Within HSE06, Al₃BN₄ (space group Pmn2₁, No. 31) is found to have a calculated least direct gap of 6.04 eV.
Al2Se3 (space group Cc) (start: r²SCAN) was studied in G0W0@r2SCAN, where its least direct gap by G0W0 from r2SCAN equals 3.58 eV and its excess of the least direct gap over the band gap by G0W0 from r2SCAN equals 0.02 eV. Experiment gives it a band gap of 3.1 eV.
Ga₄GeSb₂Se (space group I4̄2m, No. 121) was studied in G0W0@r2SCAN, where its calculated band gap by G0W0 to which the spectrum is moved equals 0.61 eV and its calculated band gap by G0W0 equals 0.61 eV.
YCo (space group Pm-3m) was studied in r2SCAN+DMFT at 600 K with a fixed double counting, where its paramagnet's gap in DMFT's optics equals 0.0 eV, its reflectance at 5000 nm by DMFT equals 88 % and its solar absorptance of a flat surface by DMFT equals 42.4 %.